Relaxed structures from a DFT study of Te on S's site in Sb2S3 (Pnma)

They can include metastable forms and reference structures, such as a clean host or a free molecule. Learned potentials proposed many of the starting structures, and made any amorphous part.

A periodic cell (S35Sb24Te, charge +2), relaxed in r2SCAN+rVV10 with forces of up to 0.14 eV/Å left:
60
Lattice="0 0 -11.2231 0 -11.4668 0 -11.522 0 0" pbc="T T T"
S -11.5 -4.338 -11.218
Sb -9.467 -6.995 -10.674
Sb -2.068 -6.984 -10.701
Sb -5.765 -6.908 -10.452
S -5.771 -1.41 -10.159
S -9.537 -1.327 -10.099
S -1.976 -1.324 -10.1
S -9.606 -9.195 -9.591
S -5.765 -9.212 -9.56
S -1.934 -9.181 -9.6
Te -0.046 -5.585 -9.045
Sb -7.681 -2.512 -8.888
Sb -3.836 -2.508 -8.903
S -7.663 -6.273 -8.811
S -3.867 -6.263 -8.825
Sb -11.517 -2.321 -8.817
Sb -3.803 -8.282 -7.276
S -7.632 -0.529 -7.29
S -3.886 -0.526 -7.3
Sb -7.668 -8.29 -7.249
S -0.004 -0.412 -7.208
Sb -11.484 -8.667 -6.762
S -9.586 -3.408 -6.554
S -1.923 -3.418 -6.555
S -5.751 -3.467 -6.417
S -1.79 -7.087 -6.184
S -9.644 -7.121 -6.095
S -5.732 -7.167 -6.025
Sb -5.757 -1.122 -5.648
Sb -9.602 -1.191 -5.478
Sb -1.916 -1.19 -5.497
Sb -11.513 -4.547 -4.87
Sb -7.653 -4.606 -4.772
Sb -3.852 -4.608 -4.777
S -7.721 -9.975 -4.653
S -3.839 -9.966 -4.652
S -0.03 -9.963 -4.556
S -11.52 -2.291 -3.831
S -7.797 -2.386 -3.648
S -3.721 -2.391 -3.647
Sb -5.777 -8.947 -3.391
Sb -9.516 -8.885 -3.194
Sb -2.04 -8.884 -3.183
S -9.638 -5.304 -3.044
S -1.854 -5.3 -3.05
S -5.75 -5.223 -3.044
S -5.774 -10.997 -1.88
S -9.628 -10.981 -1.849
S -1.921 -10.976 -1.849
Sb -9.516 -3.294 -1.601
Sb -1.979 -3.278 -1.62
Sb -5.743 -3.142 -1.546
S -7.675 -8.108 -1.171
S -3.897 -8.118 -1.17
S -0.01 -8.068 -1.12
S -7.631 -4.271 -0.277
S -3.848 -4.259 -0.278
Sb -7.699 -10.365 -0.1
Sb -3.872 -10.364 -0.094
Sb -0.021 -10.29 -0.026

A periodic cell (S35Sb24Te, charge -2), relaxed in r2SCAN+rVV10 with forces of up to 0.11 eV/Å left:
60
Lattice="0 0 -11.2231 0 -11.4668 0 -11.522 0 0" pbc="T T T"
Sb -3.745 -10.294 -11.169
Sb -0.014 -10.245 -11.165
Sb -9.53 -6.943 -10.504
Sb -1.996 -6.721 -10.535
Sb -5.758 -6.978 -10.441
S -1.972 -1.417 -10.287
S -9.589 -1.48 -10.22
S -5.822 -1.54 -10.199
S -9.598 -9.191 -9.465
S -1.907 -9.157 -9.502
S -5.75 -9.229 -9.425
Sb -3.799 -2.666 -8.988
Sb -0.04 -2.535 -8.972
Sb -7.732 -2.614 -8.793
S -7.659 -6.331 -8.681
S -3.845 -6.31 -8.688
Te -11.509 -5.971 -8.541
S -7.709 -0.486 -7.499
S -3.805 -0.545 -7.513
S -0.081 -0.476 -7.504
Sb -7.629 -8.368 -7.168
Sb -3.792 -8.378 -7.221
Sb -11.491 -8.394 -7.029
S -9.7 -3.365 -6.781
S -5.738 -3.409 -6.781
S -1.901 -3.449 -6.601
S -5.703 -7.276 -5.936
S -9.527 -7.284 -5.834
S -1.921 -7.284 -5.839
Sb -5.737 -1.161 -5.745
Sb -1.956 -1.153 -5.703
Sb -9.623 -1.128 -5.725
Sb -7.683 -4.579 -4.854
Sb -3.911 -4.508 -4.775
Sb -0.024 -4.462 -4.778
S -7.697 -10.103 -4.548
S -3.849 -10.096 -4.529
S -0.023 -10.03 -4.499
S -7.71 -2.195 -4.186
S -3.909 -2.191 -3.978
S -11.495 -2.184 -3.91
Sb -9.587 -8.95 -3.253
Sb -5.776 -9.008 -3.275
Sb -1.97 -8.923 -3.252
S -1.967 -5.156 -3.114
S -9.478 -5.081 -3.098
S -5.876 -5.074 -3.128
S -9.59 -10.998 -1.755
S -5.755 -11.025 -1.755
S -1.906 -10.955 -1.727
Sb -1.921 -3.199 -1.364
Sb -9.22 -2.999 -1.446
Sb -6.162 -2.911 -1.319
S -7.623 -8.115 -1.013
S -3.87 -8.068 -1.037
S -11.483 -8.034 -1.033
S -0.02 -4.313 -0.305
Sb -7.675 -10.407 -0.062
S -7.701 -4.49 -0.113
S -3.624 -4.427 -0.085

A periodic cell (S35Sb24Te, charge +2), relaxed in HSE06:
60
Lattice="0 0 -11.2231 0 -11.4668 0 -11.522 0 0" pbc="T T T"
Sb -0.019 -10.283 -11.201
Sb -2.02 -7.081 -10.586
Sb -9.539 -6.894 -10.581
Sb -5.693 -6.815 -10.382
S -9.595 -1.386 -10.158
S -5.764 -1.426 -10.157
S -1.952 -1.415 -10.16
S -9.563 -9.155 -9.609
S -1.903 -9.269 -9.546
S -5.859 -9.118 -9.449
Sb -3.851 -2.493 -8.881
Sb -11.517 -2.409 -8.86
Sb -7.69 -2.448 -8.875
S -3.819 -6.324 -8.753
S -7.643 -6.246 -8.787
Te -11.193 -5.952 -8.371
Sb -7.529 -8.394 -7.572
S -7.667 -0.493 -7.31
S -3.856 -0.541 -7.329
S -0.002 -0.488 -7.288
Sb -3.842 -8.364 -7.199
Sb -0.212 -8.732 -6.771
S -9.607 -3.352 -6.581
S -5.762 -3.424 -6.571
S -1.912 -3.418 -6.593
S -10.002 -6.989 -6.482
S -5.75 -7.307 -6.076
S -2.004 -7.245 -5.901
Sb -5.745 -1.18 -5.595
Sb -1.949 -1.204 -5.577
Sb -9.584 -1.161 -5.543
Sb -7.665 -4.524 -4.855
Sb -3.844 -4.531 -4.856
Sb -0.007 -4.488 -4.793
S -3.848 -10.064 -4.619
S -0.086 -9.961 -4.525
S -7.715 -9.861 -4.546
S -7.688 -2.308 -3.85
S -3.832 -2.314 -3.856
S -0.001 -2.257 -3.816
Sb -5.745 -8.916 -3.408
Sb -2.024 -8.899 -3.335
S -9.594 -5.222 -3.116
S -5.764 -5.199 -3.139
S -1.909 -5.205 -3.108
Sb -9.438 -8.81 -3.03
S -9.621 -10.927 -1.806
S -5.691 -10.892 -1.829
S -1.919 -10.94 -1.802
Sb -9.581 -3.268 -1.552
Sb -5.733 -3.243 -1.563
Sb -1.894 -3.261 -1.541
S -7.67 -8.114 -1.181
S -0.012 -8.057 -1.018
S -3.807 -8.026 -0.909
S -11.493 -4.322 -0.268
S -7.64 -4.301 -0.294
S -3.825 -4.342 -0.299
Sb -3.766 -10.411 -0.137
Sb -7.718 -10.342 -0.101

A periodic cell (S35Sb24Te, charge +1, net moment 1 μB), relaxed in HSE06:
60
Lattice="0 0 -11.2231 0 -11.4668 0 -11.522 0 0" pbc="T T T"
Sb -0.017 -10.281 -11.218
Sb -2.023 -7.024 -10.494
Sb -9.532 -6.917 -10.545
Sb -5.778 -6.934 -10.416
S -5.767 -1.461 -10.158
S -9.598 -1.412 -10.17
S -1.952 -1.422 -10.167
S -5.768 -9.181 -9.461
S -1.917 -9.213 -9.463
S -9.605 -9.141 -9.519
Sb -7.697 -2.506 -8.896
Sb -3.847 -2.518 -8.892
Sb -0.009 -2.433 -8.892
S -7.687 -6.281 -8.736
S -3.834 -6.318 -8.731
Te -11.519 -5.99 -8.563
S -7.686 -0.54 -7.353
S -3.846 -0.549 -7.354
S -0.007 -0.494 -7.336
Sb -7.673 -8.29 -7.221
Sb -3.852 -8.322 -7.174
Sb -0.023 -8.41 -7.006
S -9.608 -3.419 -6.613
S -5.758 -3.433 -6.611
S -1.902 -3.418 -6.607
S -5.757 -7.215 -5.962
S -1.944 -7.266 -5.861
S -9.605 -7.207 -5.934
Sb -9.597 -1.187 -5.621
Sb -5.767 -1.198 -5.622
Sb -1.948 -1.185 -5.616
Sb -7.665 -4.544 -4.861
Sb -3.829 -4.543 -4.864
Sb -11.517 -4.53 -4.84
S -3.86 -10.062 -4.544
S -7.701 -10.028 -4.538
S -0.009 -10.007 -4.514
S -11.518 -2.294 -3.863
S -7.672 -2.306 -3.888
S -3.842 -2.304 -3.892
Sb -5.771 -8.989 -3.294
Sb -1.962 -8.952 -3.276
Sb -9.588 -8.931 -3.268
S -9.583 -5.182 -3.13
S -5.746 -5.2 -3.144
S -1.912 -5.177 -3.128
S -9.61 -10.912 -1.745
S -5.748 -10.949 -1.74
S -1.932 -10.944 -1.739
Sb -5.727 -3.25 -1.575
Sb -9.576 -3.207 -1.601
Sb -1.895 -3.202 -1.592
S -7.641 -8.063 -1.033
S -3.84 -8.053 -0.98
S -0.041 -8.029 -0.987
S -11.494 -4.266 -0.348
S -7.654 -4.299 -0.333
S -3.791 -4.32 -0.325
Sb -7.713 -10.295 -0.006
Sb -3.845 -10.339 -0.013

A periodic cell (S35Sb24Te), relaxed in HSE06 with forces of up to 0.19 eV/Å left:
60
Lattice="0 0 -11.2231 0 -11.4668 0 -11.522 0 0" pbc="T T T"
Sb -0.024 -10.265 -11.206
Sb -5.764 -6.964 -10.456
Sb -9.537 -6.922 -10.529
Sb -1.971 -6.927 -10.537
S -9.603 -1.431 -10.16
S -1.952 -1.436 -10.16
S -5.78 -1.474 -10.15
S -5.758 -9.192 -9.466
S -1.928 -9.15 -9.512
S -9.606 -9.146 -9.505
Sb -7.705 -2.528 -8.895
Sb -3.852 -2.531 -8.897
Sb -0.016 -2.453 -8.883
S -7.667 -6.303 -8.742
S -3.852 -6.309 -8.746
Te -0.002 -5.991 -8.603
S -7.69 -0.558 -7.359
S -3.848 -0.56 -7.359
S -0.008 -0.503 -7.341
Sb -7.653 -8.287 -7.202
Sb -3.83 -8.285 -7.199
Sb -11.5 -8.326 -7.039
S -9.614 -3.413 -6.612
S -5.759 -3.435 -6.612
S -1.905 -3.416 -6.61
S -9.541 -7.254 -5.853
S -5.741 -7.22 -5.949
S -1.933 -7.256 -5.849
Sb -9.596 -1.181 -5.613
Sb -5.77 -1.196 -5.622
Sb -1.94 -1.179 -5.62
Sb -11.518 -4.536 -4.857
Sb -7.676 -4.548 -4.868
Sb -3.835 -4.549 -4.861
S -7.712 -10.084 -4.538
S -3.86 -10.082 -4.533
S -0.019 -10.017 -4.522
S -7.679 -2.303 -3.898
S -3.846 -2.305 -3.895
S 0.001 -2.299 -3.874
Sb -9.593 -8.983 -3.259
Sb -5.785 -9.036 -3.26
Sb -1.97 -8.979 -3.265
S -9.59 -5.17 -3.132
S -5.753 -5.185 -3.143
S -1.914 -5.165 -3.128
S -9.621 -10.962 -1.725
S -5.776 -11.011 -1.739
S -1.92 -10.963 -1.73
Sb -9.575 -3.197 -1.594
Sb -5.744 -3.225 -1.574
Sb -1.906 -3.188 -1.592
S -7.647 -8.108 -1.033
S -3.889 -8.118 -1.043
S -0.003 -8.045 -1.008
S -11.5 -4.249 -0.356
S -7.665 -4.3 -0.34
S -3.818 -4.286 -0.338
Sb -7.717 -10.324 -0.009
Sb -3.845 -10.335 -0.017

A periodic cell (S35Sb24Te, charge -2), relaxed in HSE06 with forces of up to 0.11 eV/Å left:
60
Lattice="0 0 -11.2231 0 -11.4668 0 -11.522 0 0" pbc="T T T"
Sb -1.997 -6.853 -10.374
Sb -9.508 -6.779 -10.401
Sb -5.819 -6.885 -10.348
S -9.607 -1.426 -10.18
S -1.966 -1.413 -10.162
S -5.776 -1.436 -10.149
S -9.602 -9.132 -9.7
S -5.735 -9.214 -9.643
S -1.973 -9.175 -9.63
Sb -0.016 -2.563 -9.003
Sb -7.699 -2.553 -8.946
Sb -3.863 -2.532 -8.933
S -7.666 -6.322 -8.763
S -3.901 -6.268 -8.727
Te -0.023 -6.066 -8.492
S -7.691 -0.586 -7.384
S -3.848 -0.591 -7.352
S -0.031 -0.571 -7.371
Sb -10.966 -8.945 -6.753
Sb -3.857 -8.198 -6.85
Sb -8.056 -8.836 -6.711
S -5.779 -3.475 -6.627
S -1.899 -3.473 -6.607
S -9.613 -3.437 -6.635
S -9.545 -7.123 -5.782
S -5.716 -7.115 -5.771
S -2.081 -7.037 -5.722
Sb -9.632 -1.157 -5.731
Sb -5.732 -1.266 -5.584
Sb -1.981 -1.238 -5.597
Sb -3.769 -4.746 -4.909
Sb -7.614 -4.564 -4.868
Sb -11.49 -4.539 -4.874
S -3.856 -10.037 -4.586
S -11.475 -10.052 -4.51
S -7.749 -10.084 -4.521
S -7.653 -2.319 -3.893
S -3.846 -2.339 -3.932
S -0.005 -2.298 -3.904
Sb -5.731 -8.908 -3.254
Sb -2.007 -8.886 -3.251
S -5.747 -5.189 -3.11
S -9.585 -5.133 -3.103
S -1.9 -5.14 -3.112
Sb -9.635 -8.873 -3.039
S -5.795 -10.992 -1.866
S -1.899 -10.968 -1.861
S -9.62 -10.967 -1.781
Sb -5.726 -3.157 -1.668
Sb -9.57 -3.115 -1.646
Sb -1.93 -3.103 -1.646
S -3.869 -8.12 -1.252
S -7.659 -8.094 -1.174
S -0.024 -8.056 -1.174
S -7.656 -4.189 -0.383
S -3.809 -4.212 -0.369
S -11.52 -4.145 -0.375
Sb -7.643 -10.262 -0.053
Sb -3.838 -10.278 -0.111
Sb -0.042 -10.216 -0.043

A periodic cell (S35Sb24Te, charge +2), relaxed in DD-RSH-CAM with forces of up to 0.10 eV/Å left:
60
Lattice="0 0 -11.2231 0 -11.4668 0 -11.522 0 0" pbc="T T T"
Sb -9.527 -6.91 -10.615
Sb -2.021 -7.085 -10.536
Sb -5.7 -6.835 -10.413
S -9.594 -1.388 -10.162
S -5.76 -1.422 -10.163
S -1.946 -1.418 -10.166
S -9.564 -9.149 -9.586
S -1.913 -9.288 -9.511
S -5.847 -9.133 -9.47
Sb -7.684 -2.451 -8.874
Sb -3.847 -2.496 -8.882
Sb -11.513 -2.413 -8.86
S -7.647 -6.233 -8.808
S -3.835 -6.335 -8.743
Te -11.175 -5.954 -8.344
Sb -7.576 -8.361 -7.554
S -7.665 -0.491 -7.315
S -3.849 -0.539 -7.333
S 0 -0.48 -7.295
Sb -3.87 -8.37 -7.189
Sb -0.21 -8.71 -6.828
S -9.598 -3.363 -6.589
S -5.755 -3.424 -6.575
S -1.901 -3.415 -6.601
S -9.96 -6.989 -6.484
S -5.765 -7.285 -6.053
S -2.003 -7.268 -5.895
Sb -9.575 -1.158 -5.551
Sb -5.739 -1.177 -5.594
Sb -1.943 -1.195 -5.58
Sb -7.653 -4.518 -4.852
Sb -3.832 -4.533 -4.855
Sb 0.001 -4.49 -4.803
S -3.863 -10.065 -4.609
S -7.737 -9.866 -4.563
S -0.069 -9.957 -4.537
S -3.828 -2.305 -3.859
S -11.518 -2.255 -3.822
S -7.682 -2.296 -3.848
Sb -5.768 -8.901 -3.412
Sb -2.017 -8.901 -3.335
Sb -9.502 -8.842 -3.061
S -9.588 -5.217 -3.117
S -5.752 -5.198 -3.141
S -1.902 -5.206 -3.111
S -9.633 -10.944 -1.803
S -5.705 -10.875 -1.816
S -1.924 -10.94 -1.796
Sb -5.723 -3.24 -1.562
Sb -9.579 -3.263 -1.55
Sb -1.886 -3.26 -1.537
S -7.679 -8.103 -1.152
S -0.02 -8.064 -1.011
S -3.786 -8.014 -0.906
S -11.488 -4.33 -0.263
S -7.636 -4.302 -0.298
S -3.816 -4.345 -0.295
Sb -3.79 -10.397 -0.109
Sb -7.708 -10.338 -0.079
Sb -0.027 -10.312 -0.001

A periodic cell (S35Sb24Te, charge +1, net moment 1 μB), relaxed in DD-RSH-CAM:
60
Lattice="0 0 -11.2231 0 -11.4668 0 -11.522 0 0" pbc="T T T"
Sb -0.018 -10.28 -11.215
Sb -2.022 -7.011 -10.501
Sb -9.532 -6.916 -10.544
Sb -5.776 -6.937 -10.418
S -5.769 -1.461 -10.161
S -9.597 -1.41 -10.173
S -1.954 -1.421 -10.171
S -5.767 -9.186 -9.46
S -1.918 -9.207 -9.467
S -9.605 -9.143 -9.517
Sb -7.698 -2.511 -8.897
Sb -3.848 -2.522 -8.892
Sb -0.01 -2.435 -8.892
S -7.685 -6.279 -8.734
S -3.836 -6.314 -8.73
Te -11.518 -5.982 -8.556
S -7.686 -0.539 -7.355
S -3.847 -0.548 -7.356
S -0.008 -0.491 -7.336
Sb -7.672 -8.293 -7.217
Sb -3.851 -8.323 -7.173
Sb -0.02 -8.411 -6.999
S -9.609 -3.42 -6.613
S -5.757 -3.436 -6.612
S -1.901 -3.419 -6.608
S -5.755 -7.213 -5.957
S -1.943 -7.263 -5.856
S -9.6 -7.21 -5.921
Sb -9.597 -1.185 -5.619
Sb -5.768 -1.196 -5.621
Sb -1.949 -1.183 -5.615
Sb -7.665 -4.546 -4.863
Sb -3.829 -4.545 -4.865
Sb -11.516 -4.531 -4.841
S -3.861 -10.067 -4.547
S -7.703 -10.036 -4.542
S -0.011 -10.01 -4.514
S -11.518 -2.291 -3.862
S -7.672 -2.305 -3.888
S -3.843 -2.303 -3.892
Sb -5.773 -8.99 -3.295
Sb -9.586 -8.93 -3.27
Sb -1.965 -8.95 -3.275
S -9.583 -5.183 -3.128
S -5.746 -5.202 -3.142
S -1.912 -5.178 -3.126
S -5.752 -10.957 -1.742
S -9.61 -10.917 -1.745
S -1.931 -10.948 -1.74
Sb -9.575 -3.203 -1.602
Sb -5.727 -3.246 -1.575
Sb -1.894 -3.197 -1.592
S -7.642 -8.062 -1.037
S -3.848 -8.057 -0.989
S -0.036 -8.027 -0.991
S -11.493 -4.265 -0.347
S -7.653 -4.3 -0.331
S -3.791 -4.319 -0.323
Sb -7.714 -10.296 -0.006
Sb -3.846 -10.34 -0.012

A periodic cell (S35Sb24Te), relaxed in DD-RSH-CAM:
60
Lattice="0 0 -11.2231 0 -11.4668 0 -11.522 0 0" pbc="T T T"
Sb -0.024 -10.266 -11.206
Sb -5.764 -6.964 -10.458
Sb -9.535 -6.921 -10.533
Sb -1.975 -6.927 -10.541
S -5.781 -1.472 -10.153
S -9.603 -1.428 -10.165
S -1.955 -1.433 -10.164
S -5.758 -9.196 -9.465
S -1.929 -9.153 -9.512
S -9.605 -9.149 -9.505
Sb -7.706 -2.532 -8.897
Sb -3.853 -2.535 -8.898
Sb -0.016 -2.452 -8.885
S -7.667 -6.3 -8.741
S -3.853 -6.306 -8.746
Te -0.003 -5.974 -8.59
S -7.69 -0.557 -7.361
S -3.849 -0.559 -7.361
S -0.009 -0.5 -7.341
Sb -7.652 -8.29 -7.202
Sb -3.829 -8.287 -7.198
Sb -11.498 -8.337 -7.033
S -9.614 -3.416 -6.614
S -5.758 -3.438 -6.613
S -1.904 -3.419 -6.612
S -5.739 -7.217 -5.945
S -9.539 -7.253 -5.849
S -1.93 -7.255 -5.844
Sb -9.596 -1.18 -5.612
Sb -5.771 -1.196 -5.621
Sb -1.941 -1.179 -5.619
Sb -11.517 -4.536 -4.857
Sb -7.676 -4.548 -4.869
Sb -3.835 -4.55 -4.862
S -7.714 -10.087 -4.542
S -3.861 -10.085 -4.537
S -0.02 -10.021 -4.522
S -7.679 -2.3 -3.897
S -3.847 -2.302 -3.894
S 0 -2.295 -3.872
Sb -9.593 -8.98 -3.259
Sb -5.786 -9.034 -3.262
Sb -1.972 -8.976 -3.265
S -9.589 -5.172 -3.13
S -5.753 -5.186 -3.141
S -1.914 -5.166 -3.126
S -9.621 -10.966 -1.726
S -5.776 -11.016 -1.742
S -1.92 -10.967 -1.731
Sb -9.575 -3.193 -1.593
Sb -5.743 -3.222 -1.573
Sb -1.905 -3.184 -1.591
S -7.646 -8.106 -1.036
S -3.891 -8.116 -1.046
S -0.003 -8.043 -1.01
S -11.499 -4.251 -0.352
S -7.664 -4.302 -0.337
S -3.816 -4.287 -0.335
Sb -7.716 -10.325 -0.009
Sb -3.846 -10.336 -0.017

A periodic cell (S35Sb24Te, charge -2), relaxed in DD-RSH-CAM:
60
Lattice="0 0 -11.2231 0 -11.4668 0 -11.522 0 0" pbc="T T T"
Sb -5.815 -6.885 -10.353
Sb -2.012 -6.854 -10.377
Sb -9.503 -6.771 -10.414
S -9.606 -1.431 -10.186
S -5.775 -1.437 -10.154
S -1.967 -1.414 -10.169
S -9.612 -9.124 -9.682
S -5.739 -9.221 -9.642
S -1.966 -9.184 -9.634
Sb -0.018 -2.572 -9.009
Sb -7.699 -2.554 -8.946
Sb -3.863 -2.54 -8.937
S -7.67 -6.34 -8.756
S -3.911 -6.259 -8.721
Te -0.009 -6.067 -8.5
S -7.687 -0.581 -7.384
S -3.846 -0.594 -7.357
S -0.033 -0.567 -7.372
Sb -3.853 -8.203 -6.859
Sb -10.976 -8.941 -6.757
Sb -8.029 -8.815 -6.709
S -5.777 -3.477 -6.626
S -1.896 -3.477 -6.609
S -9.611 -3.433 -6.63
S -9.541 -7.128 -5.78
S -5.707 -7.115 -5.768
S -2.088 -7.04 -5.715
Sb -9.634 -1.144 -5.725
Sb -5.733 -1.258 -5.588
Sb -1.977 -1.233 -5.602
Sb -3.772 -4.74 -4.905
Sb -7.62 -4.574 -4.867
Sb -11.495 -4.545 -4.873
S -3.86 -10.034 -4.595
S -7.746 -10.075 -4.525
S -11.479 -10.043 -4.512
S -7.655 -2.322 -3.89
S -3.844 -2.343 -3.923
S -0.004 -2.298 -3.903
Sb -5.734 -8.906 -3.261
Sb -2.008 -8.885 -3.257
Sb -9.635 -8.88 -3.055
S -5.745 -5.197 -3.105
S -9.587 -5.13 -3.098
S -1.898 -5.14 -3.103
S -5.801 -10.985 -1.861
S -1.899 -10.967 -1.861
S -9.617 -10.976 -1.792
Sb -5.723 -3.16 -1.669
Sb -9.568 -3.109 -1.637
Sb -1.928 -3.098 -1.64
S -7.661 -8.092 -1.168
S -3.87 -8.115 -1.241
S -0.029 -8.053 -1.171
S -7.657 -4.189 -0.373
S -3.806 -4.209 -0.364
S -11.516 -4.138 -0.357
Sb -7.657 -10.27 -0.056
Sb -3.84 -10.284 -0.116
Sb -0.033 -10.226 -0.055

A periodic cell (S35Sb24Te, charge +2), relaxed in r2SCAN+rVV10 with forces of up to 0.10 eV/Å left:
60
Lattice="0 0 -11.2231 0 -11.4668 0 -11.522 0 0" pbc="T T T"
Sb -0.011 -10.299 -11.207
Sb -2.006 -7.061 -10.575
Sb -9.528 -6.884 -10.577
Sb -5.684 -6.797 -10.372
S -9.592 -1.381 -10.177
S -5.771 -1.422 -10.175
S -1.953 -1.414 -10.177
S -9.561 -9.171 -9.601
S -1.909 -9.284 -9.548
S -5.848 -9.128 -9.433
Sb -7.689 -2.471 -8.877
Sb -3.853 -2.52 -8.892
Sb -11.513 -2.428 -8.864
S -7.638 -6.218 -8.757
S -3.809 -6.293 -8.725
Te -11.212 -5.937 -8.364
Sb -7.561 -8.401 -7.548
S -3.858 -0.529 -7.353
S -11.521 -0.468 -7.308
S -7.669 -0.465 -7.335
Sb -3.836 -8.376 -7.179
Sb -0.21 -8.754 -6.782
S -9.607 -3.358 -6.582
S -5.759 -3.438 -6.578
S -1.914 -3.431 -6.607
S -10.004 -6.973 -6.458
S -5.754 -7.285 -6.054
S -1.992 -7.232 -5.878
Sb -5.754 -1.163 -5.599
Sb -1.95 -1.192 -5.584
Sb -9.578 -1.14 -5.543
Sb -7.667 -4.543 -4.853
Sb -3.842 -4.554 -4.849
Sb -0.012 -4.5 -4.786
S -3.842 -10.075 -4.64
S -7.73 -9.866 -4.576
S -0.087 -9.984 -4.524
S -7.691 -2.301 -3.838
S -3.835 -2.304 -3.849
S -11.52 -2.241 -3.799
Sb -5.752 -8.903 -3.431
Sb -2.022 -8.873 -3.335
S -9.595 -5.24 -3.096
S -5.766 -5.224 -3.121
S -1.91 -5.23 -3.08
Sb -9.445 -8.797 -3.035
S -5.697 -10.927 -1.866
S -9.616 -10.953 -1.831
S -1.918 -10.963 -1.821
Sb -5.734 -3.216 -1.562
Sb -9.577 -3.246 -1.54
Sb -1.898 -3.238 -1.535
S -7.656 -8.101 -1.199
S -0.009 -8.042 -1.03
S -3.809 -8.014 -0.923
S -11.492 -4.326 -0.251
S -7.634 -4.304 -0.276
S -3.829 -4.342 -0.283
Sb -7.708 -10.364 -0.112
Sb -3.777 -10.428 -0.142
